Computed values

1. LaIr2GeSi (I4mm), neutral vacancy on the Ir sublattice, 25-atom host supercell: vdW-DF-cx density of states within about 0.4 eV of the Fermi level 0.429 states/eV per atom
2. WRu5, (10-10)-cut slab, thickness ≈ 8 Å, indexed as {11-20} in the underlying hexagonal cell, Co substituted for the outermost Ru: DFT (PBEsol) magnetic moment 0.62 μB/atom
3. Hf3Rh2CuGaAl2 (Amm2), (010) surface, 6.2 Å slab: DFT (r2SCAN) mean distance to the nearest neighbour 2.609 Å, distance between the film's outermost nuclei 4.590 Å, shortest distance between two atoms 2.512 Å
4. A15 Ta3Sn: HSEsol volume 18.1 Å³/atom [measured: volume = 18.36 Å³/atom (diffraction)]
5. Sc3SnO (P4/mbm): optB86b-vdW density of states within about 0.2 eV of the Fermi level 0.797 states/eV per atom
6. Co2Cu5 (Immm), (100) surface, 6.1 Å film: DFT-LDA magnetic moment 0.45 μB/atom
7. Ga4N3P (I-42m), neutral vacancy on the N sublattice (site 1 of 2), pure-element reservoirs, 32-atom supercell: hybrid DFT (HSE06) (remark: doubtful: it includes the strain energy of another functional's geometry) formation energy 3.13 eV
8. Mg3Cd3Zn2S8 (P-4): hybrid DFT (HSE06) theoretical widest gap near the Fermi level 3.208 eV, theoretical gap between filled and empty levels 3.208 eV
9. Ag2In2Sn (P4/mbm), (101) surface, 7.6 Å slab: hybrid DFT (HSE06) theoretical band gap 0.00 eV
10. Ta2WAl (P4/mmm), (110) surface, 9.4 Å film: DFT (PBEsol) work function 4.95 eV
11. ScCo4Sb2 (P42/mnm), (100) surface, 3.6 Å film: HSEsol magnetic moment 1.10 μB/atom
12. RhNi3, (100)-cut slab, t_film ≈ 8 Å, surface ∥ parent {0001}_hex, Pd replacing the outermost Ni: MGGAC density of states within about 0.2 eV of the Fermi level 0.689 states/eV per atom, spin polarisation near the Fermi level -31.97 %, largest spin moment on one atom 1.002 μB
13. chalcopyrite cadmium silicon phosphide, Mn at the Cd position, 1-in-10 replacement: r2SCANh theoretical widest gap near the Fermi level 1.950 eV, theoretical gap between filled and empty levels 1.950 eV, net spin moment of the cell 5 μB, largest spin moment on one atom 4.367 μB [measured: undoped CdSiP2 (chalcopyrite, I-42d): band gap = 2.2 eV (0 K)]
14. KCaBrI2 (P21/m), (010) surface, 9.2 Å slab: hybrid DFT (HSE06) theoretical band gap 4.77 eV
15. NaLi2LaP2 (P-3m1), (11-20) surface, 10.7 Å slab: DFT (PBEsol) ionization potential 3.78 eV
16. In3GaAl2Sb6 (Pmm2), Ge at the Sb position (site 3 of 4), 1-in-24 replacement: DFT (r2SCAN) theoretical widest gap near the Fermi level 0.558 eV, theoretical gap between filled and empty levels 0.000 eV